Au2InGaTe4 (I-42m) was studied in r²SCAN, where its average volume per atom equals 31.7 A^3/atom.

Within r²SCAN, Ca₂As₂O₇ (P1̄) is found to have an electron effective mass of 0.51 mₑ.

SnSb2O6 (C2/c) (-0.8% biaxial strain in the (001) plane) was studied in HSE06, where its theoretical band gap equals 0.38 eV.

Pt₇Al₃ (C2/m) was studied in MACE-MPA-0 (machine-learned potential), where its Hill-averaged shear modulus G_H equals 63.10 GPa, its VRH Young's modulus equals 172.2 GPa, its VRH Poisson's ratio equals 0.364, its polycrystalline longitudinal sound velocity equals 4.295 km s⁻¹, its polycrystalline transverse sound velocity equals 1.985 km s⁻¹ and its Debye temperature from elastic constants equals 269.9 K.

Within HSE06, Au₆In (R3̄) is found to have an average volume per atom of 18.2 A^3/atom.

Within PBEsol, double perovskite Ca₂LaNbO₆ (-1% strain applied along the [001] axis) is found to have an electron effective mass of 1.11 mₑ.

Within HSE06, CaCu2O3 (Pmmn) (-1% biaxial strain in the (001) plane) is found to have an average volume per atom of 12.3 A^3/atom.

LiCrO2 (C2/m) (+1.5% biaxial strain in the (001) plane, other dimensions held) was studied in PBEsol, where its largest local spin magnetic moment μ_spin equals 2.645 μB, its strain energy equals 3.796 meV atom⁻¹ and its mean biaxial stress (tension positive) equals 5.277 GPa. In the lab, unstrained LiCrO2 (R-3m) shows an ordered moment of 2.68 μB (for Cr, neutron diffraction).

Sc₃PTe₂ (C2/c) was studied in r²SCAN, where its ⟨d⟩ from the Te site to its 6 NNs equals 2.963 angstrom.

Within PBEsol, Ca4HfPtO8 (P2/m) is found to have a photon energy at which the absorption coefficient reaches 10 μm⁻¹ of 3.454 eV, a reflectance at 589 nm of 16.59 %, a RI at 589 nm of 2.374, an optical extinction coefficient at a wavelength of 589 nm of 0.024, a RI at 193 nm of 2.155 and an optical extinction coefficient at a wavelength of 193 nm of 1.094.

Within mTASK, Ti₅Ta (P6̄2m) (-1.2% strain applied along the [0001] axis) is found to have a DOS near E_F (about ±0.2 eV) of 1.161 states/eV per atom.

Within HSE06, Mg4S2SeTe (P4/mmm) is found to have a theoretical band gap of 2.17 eV.